Calculated properties

HoScHg in Pnma was studied in r²SCAN, where its crystallographic density D$_{x}$ equals 9.25 g/cm3, its energy relative to competing phases equals -1 meV/atom and its electronic density of states at the Fermi level N(E$_{F}$) equals 0.29 per eV per atom.
Within Boltzmann equation in r²SCAN, HfWRe2N6 in C2221 is found to have a r2SCAN BTE coherent share of κ$_{lat}$ at 300 K of 0.53 %, a ratio of κ$_{L}$ in the most conductive direction to that in the least conductive at 300 K (Boltzmann transport, r²SCAN) of 5.38, a smallest principal value of the lattice thermal conductivity tensor at 300 K from the Boltzmann transport equation with r²SCAN of 8.96 W/mK, an average phonon linewidth-to-frequency ratio at 300 K from the Boltzmann transport equation with r2SCAN of 0.43 % and a mean phonon thermal conductivity at 300 K calculated with the r2SCAN functional of 33.7 W/mK.
Within HSE06, zinc silicate phase IV is found to have a volume per atom of 11.7 Å3/atom. Experimentally, Zn2SiO4 (R-3) has a volume of 12.46 Å³/atom (diffraction).
ZrLiCsS$_{3}$ in #63 was studied in HSEsol, of the electrons alone, at long wavelengths, where its birefringence Δn equals 0.453 and its RI equals 2.342.
YSeS in #14 was studied in r²SCAN, where its crystallographic density D$_{x}$ equals 5.07 g/cm3, its energy relative to competing phases equals 80 meV/atom and its E$_{coh}$ equals 5.07 eV atom⁻¹.
Within r²SCAN, Pb$_{2}$Ca$_{3}$Si$_{3}$O$_{11}$ in #143 is found to have a volume per atom of 14.6 Å3/atom.
Within r²SCAN+U, iron(II) oxide in #71 (remark: the magnetic order is undecided) is found to have a largest atomic magnetic moment of 3.45 μ_B and a saturation magnetisation μ_0M_s of 0.00 T. As measured, FeO (Fm-3m) has an ordered moment of 4.03 μB (for Fe, for the composition Fe₀.₉₉O, at 8 K, by neutron diffraction, on a powder).
Within r²SCAN+rVV10, Lu3NbOs4 in Im-3m is found to have a volume per atom of 17.4 Å3/atom.
Within r²SCAN, Be$_{2}$Zr$_{5}$ScB$_{10}$ in #12 is found to have an enthalpy of formation of -0.90 eV atom⁻¹.
The (001) facet of orthorhombic magnesium tin nitride was studied in r²SCAN (remark: may be polar), where its surface energy per unit area equals 2.20 J/m^2.
Within r²SCAN+U+rVV10, ordered W$_{0.5}$Mo$_{0.5}$F$_{3}$ in #148 (temperature: 300) is found to have a Γ$_{4ph}$/Γ$_{total}$ of heat-carrying phonons at 300 K (r2SCAN+U, BTE) of 12.8 % and a MFP above which phonons contribute half of κ$_{L}$ at 300 K from the Boltzmann transport equation with r²SCAN+U of 17.2 nm.
Within G0W0@r²SCAN (with r²SCAN's spin-orbit coupling added), CdTl$_{2}$SiS$_{4}$ in #121 is found to have a calculated minimum direct band gap (G0W0+SOC) of 1.88 eV and a calculated minimum direct gap minus fundamental gap from G0W0 with spin-orbit coupling of 0.03 eV.
Within r²SCAN, FeCoPt in Imma is found to have a crystallographic density D$_{x}$ of 13.48 g/cm3, an energy relative to competing phases of 96 meV/atom, an E$_{coh}$ of 5.20 eV atom⁻¹ and an electronic density of states at the Fermi level N(E$_{F}$) of 0.58 per eV per atom.
IrPtP4 in P21/c was studied in r²SCAN, where its enthalpy of formation equals -0.78 eV atom⁻¹.
Within r²SCAN, ordered Sr$_{0.25}$Ca$_{0.75}$SnO$_{3}$ in #6 is found to have a crystallographic density D$_{x}$ of 5.76 g/cm3, an energy relative to competing phases of 8 meV/atom and an E$_{coh}$ of 5.25 eV atom⁻¹.
AgPtCa$_{2}$ in #225 (spin-orbit: if heavy) was studied in Ziman's formula (on r²SCAN's electron-phonon coupling, with PBEsol's spin-orbit correction), where its relative increase in electron-phonon resistivity with temperature at 300 K in r²SCAN (spin-orbit correction included, if any) equals 0.344 % per K.
Within Boltzmann transport at a constant relaxation time (r²SCAN's bands fitted to HSE06's, with spin-orbit coupling), Bi$_{2}$Pd$_{2}$ScLa in #160 (temperature: 300, bands: hse06, doping: 20) is found to have a thermopower at 300 K for hole doping of 10²⁰ cm⁻³ within the constant scattering time approximation of 63 uV/K, a hole conductivity effective mass m*$_{c}$ (p = 10²⁰ cm⁻³, T = 300 K) of 0.32 mₑ, a complexity factor (p-type, 10²⁰ carriers/cm³, 300 K) of 1.7, a maximum p-type power factor at 300 K (τ = 10 fs) of 4.6 μW/(cm K²), a doping-optimized p-type power factor along the most favorable axis at 300 K for a 10 fs scattering time of 5.0 μW/(cm K²) and a p-type power factor anisotropy at 300 K (best-axis peak over worst-axis value at the same doping) of 1.2.
Within r²SCAN, ThSi2-type BaGe2 in I41/amd is found to have a bulk elastic modulus of 44 GPa.
Within Boltzmann equation in r²SCAN+rVV10, Se$_{2}$S in #5 (temperature: 300) (remark: relaxed again to a volume 9% smaller than its try's) is found to have a κ$_{l}$,avg (300 K, phonon BTE, r2SCAN) of 1.82 W/mK, a smallest principal value of the lattice thermal conductivity tensor at 300 K from the Boltzmann transport equation with r²SCAN of 0.68 W/mK, a ratio of κ$_{L}$ in the most conductive direction to that in the least conductive at 300 K (Boltzmann transport, r²SCAN) of 5.70, an average phonon linewidth-to-frequency ratio at 300 K from the Boltzmann transport equation with r2SCAN of 2.93 % and a r2SCAN BTE coherent share of κ$_{lat}$ at 300 K of 2.64 %.
Within PBEsol, the (10-11) facet of Al$_{2}$Li$_{6}$Si in #164 is found to have a surface energy per unit area of 0.89 J/m^2.
NbTiO$_{2}$ in #166 was studied in r²SCAN (remark: the magnetic order is undecided), where its magnetization M equals 0.03 μB/atom.
BeScB$_{2}$ in #164 (spin-orbit: if heavy) was studied in r²SCAN with the coupling to phonons, where its Sommerfeld constant from r2SCAN with any spin-orbit coupling correction included equals 4.56 mJ/(mol K²).
Within HSE06, SnAl$_{2}$HgP$_{4}$ in #82 is found to have an enthalpy of formation of -0.38 eV atom⁻¹.
RbZnIn2P3 in P42/mmc (temperature: 300) was studied in Boltzmann equation in the hybrid HSE06, where its average lattice thermal conductivity at 300 K from the Boltzmann transport equation (HSE06) equals 1.11 W/mK, its smallest principal value of the HSE06 BTE lattice thermal conductivity tensor at 300 K equals 1.06 W/mK, its HSE06 Boltzmann-transport lattice thermal conductivity anisotropy (highest/lowest direction) at 300 K equals 1.14, its mean phonon Γ/ω (HSE06, 300 K) equals 6.1 % and its ratio of coherences' conductivity κ$_{C}$ to total lattice thermal conductivity at 300 K (Boltzmann equation, HSE06) equals 15.95 %.